| formula | space group | case | functional | remark | result | lab value |
|---|---|---|---|---|---|---|
| CrB-type MnB | - | -1.6% biaxial strain in the (010) plane | LDA | doubtful: the pseudopotential, basis or grid may have caused an error | total magnetic moment per atom 0.85 μB per atom | unstrained MnB (Cmcm): saturation moment per atom 0.77 μB (10 K, vibrating-sample magnetometry) |
| hexagonal ZnTe | P6₄22 | - | TASK | - | hole eff. mass (directional harmonic avg.) 0.257 m_0 | ZnTe (zincblende, F-43m): hole mass 0.65 m_e |
| orthorhombic TiCoSi | Pnma | - | r2SCAN | - | unit cell dimension a 6.099 Å; lattice parameter b 3.693 Å; length of lattice vector c 6.821 Å; ρ 5.832 g/cm^3; mean nearest-neighbour distance 2.380 Å; distance from titanium to the closest atom in its first coordination shell 2.603 Å | a = 6.1 Å (powder, Guinier X-ray diffraction, on the paper's own axes) |
| trigonal NaBaVF₆ | P312 | - | LDA | - | elastic constant C33 70.99 GPa; elastic constant C44 36.93 GPa; Poisson's ratio ν_H in the Hill approximation 0.385; speed of sound (longitudinal, polycrystalline) 4.601 km/s; transverse wave speed c_T in a polycrystalline solid 1.989 km/s; θ_D from the mean sound velocity 270.6 K | - |
| orthorhombic Sc₃CoAg₂ | Cmmm | +2.4% biaxial strain in the (001) plane, other dimensions held | PET-OMat-S (machine-learned potential) | - | elastic strain energy 11.66 meV/atom; ⟨σ_∥⟩ (tension positive) 3.961 GPa | - |
| tetragonal LaLu₅Ru₄Ni₂ | I4/mmm | - | PET-OMat-S (machine-learned potential) | - | Voigt–Reuss–Hill shear modulus 45.06 GPa; isotropic Young's modulus in the Voigt–Reuss–Hill (VRH) scheme 118.4 GPa; elastic constant C11 165.1 GPa; elastic constant C12 90.72 GPa; elastic constant C13 65.41 GPa; elastic constant C33 179.6 GPa | - |
| La2MoO6 | Ccce | - | PBEsol | - | calculated min. direct gap 2.753 eV | La2MoO6 (I-42m): band gap 3.65 eV (powder, absorption edge from reflection spectrum) |
| orthorhombic Y₂CuGe₆ | Amm2 | -1% uniaxial strain along [010] | PET-OMat-S (machine-learned potential) | - | elastic strain energy 0.657 meV/atom; axial stress under uniaxial loading (tensile positive) -1.035 GPa | - |
| Pb4SSe2Te | Cmme | - | MN12-SX | - | 50th-percentile optical transition energy 3.214 eV | - |
| CaZrPb2O6 | F-43m | - | WC | - | calculated E_gap 2.66 eV | - |
| Bi2InS4I | C2/m | - | r²SCAN50 | - | calculated E_gap 4.27 eV | - |
| orthorhombic RuRhNiAg | Cmm2 | - | PET-OMat-S (machine-learned potential) | - | heat of formation 0.37 eV/atom | - |
| hexagonal NbRh₂ | P6₃/mmc | - | r2SCAN | - | heat of formation -0.22 eV/atom | - |
| trigonal CaB₂F₈ | P-3m1 | +1.6% biaxial strain in the (0001) plane | mBEEF | doubtful | hole eff. mass (directional harmonic avg.) 8.436 m_0 | - |
| Zr2Si | I4/mcm | -1.2% uniaxial strain along [110] | v2-sregTM | - | DOS within ~0.2 eV of E_F 0.529 states/eV per atom | - |
| AuRhGeS4 | Imma | - | MACE-MPA-0 (machine-learned potential) | - | Voigt–Reuss–Hill shear modulus 31.95 GPa; isotropic Young's modulus in the Voigt–Reuss–Hill (VRH) scheme 85.30 GPa; Poisson's ratio ν_H in the Hill approximation 0.335; speed of sound (longitudinal, polycrystalline) 4.573 km/s; transverse wave speed c_T in a polycrystalline solid 2.279 km/s; θ_D from the mean sound velocity 283.8 K | - |
| tetragonal CeCoGeH | P4/nmm | -0.8% biaxial strain in the (110) plane | CHGNet 0.3.0 (machine-learned potential) | doubtful: it relaxed to a cell whose proportions differ from the given one's by over 8% | elastic strain energy 0.576 meV/atom; ⟨σ_∥⟩ (tension positive) -0.861 GPa | - |
| tetragonal Ti₅Nb₄Al | P4/mmm | - | PBEsol | - | lowest Γ-point phonon frequency excluding acoustic modes (imaginary reported as negative) 42.72 1/cm | - |
| B1 BaS | - | +2.4% biaxial strain in the (111) plane | PBEsol | - | V/N 32.6 Å^3/atom | unstrained BaS (Fm-3m): volume 32.58 Å³/atom (diffraction) |
| LaPdGa | P-6m2 | - | HSE06 | doubtful: it includes the strain energy of another functional's geometry | heat of formation -0.95 eV/atom | - |
| rhombohedral Ti₃IrNi₃Si₅ | R3m | - | PBEsol | - | ρ 6.201 g/cm^3; mean nearest-neighbour distance 2.369 Å; unit cell dimension a 3.878 Å; length of lattice vector c 40.23 Å; mean bond length between the Ti site and its 10 nearest neighbours 2.675 Å | - |
| cubic NbIrCu₄ | F-43m | - | LDA | - | lowest Γ-point phonon frequency excluding acoustic modes (imaginary reported as negative) 109.1 1/cm | - |
| tetragonal Ti₇Sn | I4/mmm | on the lattice of V7Sn | PBEsol | - | mean nearest-neighbour distance 2.496 Å; average distance from the Ti site to its first coordination shell 2.729 Å | - |
| rhombohedral OsTlI₆ | R-3m | - | HLE17 | - | total magnetic moment per atom 0.00 μB per atom | - |
| TiPdGe | P-62m | +2.4% uniaxial strain along [0001] | AM05 | - | calculated E_gap 0.00 eV | - |
| trigonal Ti₃VS₃Se₅ | P3m1 | +3% uniaxial strain along [1-100] | rev-vdW-DF2 | - | total magnetic moment per atom 0.06 μB per atom | - |
| rhombohedral Cu₂MoCl₆ | R-3 | +1.5% biaxial strain in the (0001) plane | HSE12s | - | total magnetic moment per atom 0.22 μB per atom | - |
| tetragonal YPt₂B₂C | I4/mmm | - | mBEEF | - | DOS within ~0.2 eV of E_F 0.326 states/eV per atom | - |
| Pb2Mg2SSe3 | P4mm | +1.5% biaxial strain in the (110) plane | PBEsol | doubtful | effective mass of electrons 0.27 m_0 | - |
| monoclinic C₂H₆Zn | P2₁/c | - | B3LYP | - | calculated min. direct gap 6.008 eV | - |
| monoclinic ordered Sn₀.₅Si₀.₅SSe | C2/m | - | LDA | - | DOS within ~0.2 eV of E_F 0.085 states/eV per atom | - |
| Hg2MgSTe2 | I-4m2 | +1% biaxial strain in the (110) plane | HSE06 | - | calculated min. direct gap 0.903 eV; elastic strain energy 0.794 meV/atom; ⟨σ_∥⟩ (tension positive) 0.414 GPa | - |